Simulation summary

| formula | symmetry | system | theory | remark | result | lab value |
|---|---|---|---|---|---|---|
| monoclinic Ba4AgAs | P2/m, #10 | - | HSE06+D3(BJ) | - | volume 48.3 Å³ per atom | - |
| monoclinic Ge2PtSe5S | Cm, #8 | - | DFT-LDA | - | hole mass (harmonic mean over directions) 0.491 m_e | - |
| bixbyite In2O3 | - | ε_biax = +3% in the (111) plane, all other strains zero | r²SCAN | doubtful: two programs disagree under PBEsol | energy relative to the unstrained cell 25.63 meV/atom | - |
| SrRhSn | P4/nmm | +3% uniaxial strain along [110] | HSE | - | computed band gap 0.00 eV | - |
| monoclinic Cs2Te5 | C2/m, #12 | - | vdW-DF3-opt1 | - | hole mass (harmonic mean over directions) 0.413 m_e | - |
| Cs2K2ZnP2 | R-3m | +0.75% biaxial strain in the (11-20) plane | PET-MAD-S 1.6 (machine-learned potential) | - | energy relative to the unstrained cell 0.454 meV/atom; mean in-plane stress, positive in tension 0.244 GPa | - |
| monoclinic WAs2 | C2/m, #12 | -0.5% (001) biaxial strain | MS-B86bl | - | volume 16.7 Å³ per atom | - |
| tetragonal CO2 | I-4m2, #119 | - | PET-OMAD-S (machine-learned potential) | - | volume 8.0 Å³ per atom | CO2 (Pa-3): volume = 14.82 Å³/atom (150 K, diffraction) |
| Ba2N2H | C2/c | - | GGA-PBEsol | - | computed band gap 0.00 eV | - |
| orthorhombic PbLaAuSeTe2 | Cmcm, #63 | - | GGA-PBEsol | - | lowest optical phonon at the zone centre (negative if imaginary) 15.01 cm⁻¹ | - |
| rhombohedral SrThI6 | R-3, #148 | - | PET-MAD-S 1.6 (machine-learned potential) | - | elastic constant C44 8.46 GPa; Poisson's ratio (Hill average) 0.231; longitudinal speed of sound in a polycrystal 1.941 km/s; transverse speed of sound in a polycrystal 1.147 km/s; elastic Debye temperature 104.4 K | - |
| cubic Ir7Sn | Fm-3m, #225 | - | LDA (VWN) | - | density of states within about 0.2 eV of the Fermi level 0.819 states/eV per atom | - |
| V3Pd2 | I4/mmm | - | PET-OMat-S (machine-learned potential) | - | lowest optical phonon at the zone centre (negative if imaginary) 92.98 cm⁻¹ | - |
| rhombohedral Cd6S3Se2Te | R3m, #160 | - | GGA-PBEsol | - | lowest optical phonon at the zone centre (negative if imaginary) 19.54 cm⁻¹; mean lattice thermal conductivity at 300 K 3.741 W/(m K); lattice thermal conductivity across the c axis at 300 K 4.137 W/(m K); lattice thermal conductivity along the c axis at 300 K 2.950 W/(m K); mean lattice thermal conductivity at 300 K with a single isotope of each element 3.811 W/(m K) | - |
| cubic Hf3Sb | Pm-3n, #223 | - | HSE | - | volume 21.6 Å³ per atom | - |
| rhombohedral BaCaIrGa | R3m, #160 | - | TM | doubtful: it includes the strain energy of another functional's geometry | energy of formation -0.34 eV per atom | - |
| monoclinic CsRbBi2S4 | C2, #5 | - | GGA-PBEsol | - | volume 34.6 Å³ per atom | - |
| tetragonal HgSnSe2 | P4/mmm, #123 | - | r²SCAN | without LO-TO splitting | top optical phonon 127 cm⁻¹ | - |
| B2 CoGa | Pm-3m | - | MS-PBEl | - | density of states within about 0.2 eV of the Fermi level 0.623 states/eV per atom; mean Fermi velocity 2.419 10⁵ m/s | - |
| rhombohedral BaSrPtGe | R3m, #160 | - | SCAN | - | density of states within about 0.2 eV of the Fermi level 0.689 states/eV per atom; mean Fermi velocity 3.106 10⁵ m/s | - |
| HfTi3P4 | Pm-3m | - | GGA-PBEsol | - | volume 15.7 Å³ per atom | - |
| alpha-Ti | - | -0.5% strain applied along the [11-20] axis | r²SCAN+rVV10 | - | computed band gap 0.00 eV | unstrained Ti (P63/mmc): band gap = 0 eV (a metal, no gap) |
| hexagonal Zr2S | P63/mmc, #194 | under uniaxial strain of +1.5% in the [0001] direction, other dimensions fixed | WC | - | density of states within about 0.2 eV of the Fermi level 0.500 states/eV per atom | - |
| cubic Mg6Ga2N | Fm-3m, #225 | - | GGA-PBEsol | - | energy of formation -0.29 eV per atom | - |
| hexagonal ScHfTi4 | P-6, #174 | - | r²SCAN | doubtful: the cell and its end members may not have kept one structure | energy of mixing from ScTi5 and ScHf5 in the P-62m structure 21.51 meV/atom | - |
| L21 NbRu2Ga | - | - | WC | - | density of states within about 0.4 eV of the Fermi level 0.130 states/eV per atom | - |
| tetragonal TaNbCuNi | P4mm, #99 | - | AM05 | - | computed band gap 0.00 eV | - |
| Hf2InC MAX phase | - | - | r²SCAN+SOC | - | volume 17.5 Å³ per atom | - |
| hexagonal RbAgTe | P-6m2, #187 | - | GGA-PBEsol | - | bulk modulus 27 GPa | - |
| Pd2Ni | I4/mmm | +3% uniaxial strain along [001] | EAM (force field) | without LO-TO splitting | top optical phonon 221 cm⁻¹ | - |
| orthorhombic Ba3CaSe4 | Cmmm, #65 | - | SCAN+rVV10 | doubtful | mean electron mass 0.42 electron masses | - |
| LiTiRhGe | F-43m | - | PET-MAD-S 1.6 (machine-learned potential) | - | lowest optical phonon at the zone centre (negative if imaginary) 185.2 cm⁻¹ | - |